[PET-OMAD-S (machine-learned potential)] ordered In0.5Al0.5N in P3m1: average volume per atom = 12.9 Å³ per atom
[DFT-PBEsol] zinc-blende ZnS in F-43m, +3% biaxial strain in the (001) plane: average volume per atom = 19.6 Å³ per atom [measured: unstrained ZnS (F-43m): volume = 19.78 Å³/atom (diffraction)]